TaW2Mo5 [P42/mmc, tetragonal] by HSE06 -> theoretical electronic band gap 0.00 eV
Mo2ZnC [R-3m, rhombohedral] by PBEsol+DMFT -> largest screened d-shell local moment in the paramagnetic phase 0.120 μB, maximum instantaneous local moment of a d shell 1.756 μB, quasiparticle mass renormalization 1.115
InB3N3P [Amm2], at 6 GPa by r2SCAN -> volume per atom 12.8 Å^3/atom
CoPt [P-3m1, trigonal], under biaxial strain of +1% in the (0001) plane by PBEsol+SOC -> density of electronic states g(E) within roughly 0.2 eV on either side of the Fermi level 0.770 states/eV per atom, maximum atom-resolved spin moment 1.839 μB, max. abs. orbital moment on a single atom 0.085 μB [measured: CoPt (P4/mmm): ordered moment = 1.7 μB (for Co, on a powder)]
KCdCO3H [P-6m2] by SCAN (remark: doubtful) -> hole conductivity effective mass (directional harmonic mean) 4.080 mₑ
LuGa2Al4P7 [Imm2, orthorhombic], pressurized to 2 GPa by PBEsol -> hole conductivity effective mass (directional harmonic mean) 0.488 mₑ
Li2CrBr4 [C2/m, monoclinic], under biaxial strain of +1.6% in the (010) plane by PBEsol -> volume per atom 23.2 Å^3/atom
Cr2Br7Cl [Cm] by r2SCAN -> maximum atom-resolved spin moment 2.829 μB